Calculated properties

HfSn$_3$O$_8$ (Pmmm, orthorhombic)
functional: DFT-PBEsol
cell parameter a: 3.205 Å
unit-cell parameter b: 6.762 Å
unit-cell parameter c: 6.790 Å
density: 7.477 g/cc
mean NN distance: 2.071 Å
distance from tin to the closest atom in its first coordination shell: 2.069 Å

VW$_4$Si$_{10}$ (I4/mmm, tetragonal), biaxial ε$_∥$ = +2%, (100) plane
functional: PET-OMAD-S (machine-learned potential)
strain-induced change in total energy: 14.50 meV/atom
mean in-plane stress σ$_∥$ (positive = tensile): 8.481 GPa

FeCoB$_2$ (Pmn2$_1$, orthorhombic), biaxial ε$_∥$ = -1%, (010) plane
functional: DFT-PBE
cell volume per atom: 7.8 Å3/atom

ordered Ba0.5Sr0.5HfO3 (Cmmm)
functional: DFT-PBEsol
K$_0$: 166 GPa

Sr$_2$HfTiO$_6$ (Pmm2, orthorhombic), biaxial ε$_∥$ = -1.2%, (001) plane
functional: SevenNet-0 (machine-learned potential)
strain-induced change in total energy: 3.738 meV/atom
mean in-plane stress σ$_∥$ (positive = tensile): -3.659 GPa

Sn$_2$CuO$_3$ (Cmm2, orthorhombic)
functional: SevenNet-0 (machine-learned potential)
Hill shear modulus: 10.91 GPa
VRH Young's modulus: 28.98 GPa
Poisson's ratio (Voigt–Reuss–Hill average): 0.328
longitudinal acoustic velocity (polycrystalline average): 2.811 km s⁻¹
polycrystalline transverse sound velocity: 1.422 km s⁻¹
Debye characteristic temperature from elastic data: 181.4 K

SnGe3O8 (C2/m)
functional: HSEsol
calculated bandgap: 2.62 eV

Cd2AsI (P-6m2), at 1 GPa
functional: DFT-r2SCAN
cell volume per atom: 26.9 Å3/atom

MnFeCo$_2$Ni$_4$ (Pmm2, orthorhombic)
functional: MEAM (force field)
Hill shear modulus: 78.40 GPa
VRH Young's modulus: 207.2 GPa
Poisson's ratio (Voigt–Reuss–Hill average): 0.322
longitudinal acoustic velocity (polycrystalline average): 5.910 km s⁻¹
polycrystalline transverse sound velocity: 3.031 km s⁻¹
Debye characteristic temperature from elastic data: 450.8 K

ordered Sn$_{0.5}$Si$_{0.5}$O$_2$ (P2$_1$, monoclinic)
functional: rigid-ion Morse (force field)
remark: doubtful: it relaxed to a cell whose proportions differ from the given one's by over 8%
K$_0$: 23 GPa

Sr$_3$HfTi$_2$O$_9$ (P4/mmm, tetragonal), biaxial ε$_∥$ = -0.8%, (110) plane
functional: DFT-PBEsol
cell volume per atom: 12.4 Å3/atom

AgPdCrF$_6$ (P$\bar{3}$1c, trigonal)
functional: DFT-r2SCAN
calculated E$_g$ sampled on the k-grid (possibly larger than the full-zone gap, set to 0 when less than 0.1 eV): 0.78 eV

NaScHf$_2$O$_6$ (I$\bar{4}$2m, tetragonal)
functional: DFT-PBE
remark: doubtful
conduction-band effective mass: 4.65 mₑ

Ru$_2$PtNi (P4/mmm, tetragonal), uniaxially strained by +2.4% along [100], zero transverse strain
functional: DFT-PBEsol
mean NN distance: 2.652 Å
distance from platinum to the closest atom in its first coordination shell: 2.652 Å
largest Pt–ligand distance in the first coordination shell: 2.691 Å

alpha-manganese(II) telluride (P6$_3$/mmc, hexagonal), biaxial ε$_∥$ = -3%, (0001) plane
functional: PBE+rVV10L
total magnetic moment per atom: 0.00 μ_B/atom

ordered Si$_{0.5}$Ge$_{0.5}$ (P$\bar{6}$m2, hexagonal)
functional: DFT-HSE06
calculated bandgap: 0.95 eV
experimental value: Si0.5Ge0.5 (alloy, amorphous): optical gap 1.43 eV (film, hydrogenated a-Si,Ge:H, about 50 at.% Ge, magnetron sputtered, Tauc plot)

Li$_6$AsO$_5$Cl (F$\bar{4}$3m, cubic), biaxial ε$_∥$ = +0.75%, (001) plane
functional: rSCAN
strain-induced change in total energy: 0.400 meV/atom
mean in-plane stress σ$_∥$ (positive = tensile): 0.762 GPa

hexagonal tungsten monocarbide (P$\bar{6}$m2, hexagonal), at 12 GPa
functional: DFT-PBEsol
cell volume per atom: 10.0 Å3/atom
experimental value: WC (P-6m2) at ambient pressure: volume 10.38 Å³/atom (300 K, diffraction)

Mn$_2$OS (R$\bar{3}$m, rhombohedral), FM
functional: DFT-PBEsol
density of states N(E) averaged over approximately E$_F$ ± 0.4 eV: 0.566 states/eV per atom
near-E$_F$ spin polarization: -3.67 %
maximum site-projected spin moment: 3.775 Bohr magnetons

ZnSeO$_3$ (zinc selenite) (Pbca, orthorhombic)
functional: DFT-PBEsol
cell parameter a: 6.195 Å
unit-cell parameter b: 11.97 Å
unit-cell parameter c: 7.251 Å
density: 4.751 g/cc
mean NN distance: 1.778 Å
distance from selenium to the closest atom in its first coordination shell: 1.713 Å
experimental value: a = 6.225, b = 11.976, c = 7.188 Å (diffraction, on the paper's own axes); ZnSeO3 (α): density 3.94 g/cm³

PtTe$_2$ (platinum ditelluride) (P$\bar{3}$m1, trigonal), uniaxially strained by +3% along [0001], zero transverse strain
functional: rev-vdW-DF2
lowest zone-center optical phonon frequency (negative if imaginary): 102.1 cm-1

Nb$_2$CoFeS$_2$ (Pm, monoclinic), keeping the Nb$_2$CoAlS$_2$ lattice
functional: DFT-PBE
mean NN distance: 2.373 Å
average Fe-site bond length (7 nearest neighbors): 2.586 Å

In$_2$Al$_3$P$_2$As$_3$ (R3m, rhombohedral), at 8 GPa
functional: HSE06+D3(BJ)
calculated direct gap E$_g$,dir: 2.051 eV

Li$_2$NiH$_4$ (I4/mmm, tetragonal)
functional: DFT-PBEsol
calculated direct gap E$_g$,dir: 0.790 eV

Ba$_2$TiSnO$_6$ (P4/mmm, tetragonal)
functional: DFT (LDA)
calculated direct gap E$_g$,dir: 2.916 eV

Ag5CoSn2 (Pmm2), at 2.5 GPa
functional: DFT-PBE
total magnetic moment per atom: 0.15 μ_B/atom

ordered Ta$_{1.5}$Nb$_{1.5}$Ge (R32, rhombohedral), ε_[0001] = -0.75%, uniaxial
functional: PET-OMAD-S (machine-learned potential)
strain-induced change in total energy: 0.444 meV/atom
uniaxial stress (tension positive): -1.149 GPa

SnH4 (Cmcm)
functional: r2SCAN+rVV10
calculated bandgap: 0.00 eV

Sn2Zn3SeTe4 (Cm)
functional: DFT-PBEsol
ΔH$_f$: -0.22 eV per atom

CsCl-type TlY (Pm$\bar{3}$m, cubic)
functional: DFT-PBE
density of states N(E) averaged over approximately E$_F$ ± 0.2 eV: 0.683 states/eV per atom
mean Fermi velocity ⟨v$_F$⟩: 3.608 10⁵ m/s
Drude ħω_p (rms average over x, y and z): 3.934 eV
⟨ρλ⟩ (orientational average): 20.31 10⁻¹⁶ Ω m²

ordered WTe$_{0.75}$S$_{1.25}$, ultrathin sheet, both in-plane lattice constants changed by -0.75%
functional: WC
remark: doubtful
vacuum work function: 4.99 eV

NbIr (P4/mmm)
functional: DFT-PBEsol
in-plane ρλ product: 5.759 10⁻¹⁶ Ω m²
ρ × λ parallel to the c axis: 6.277 10⁻¹⁶ Ω m²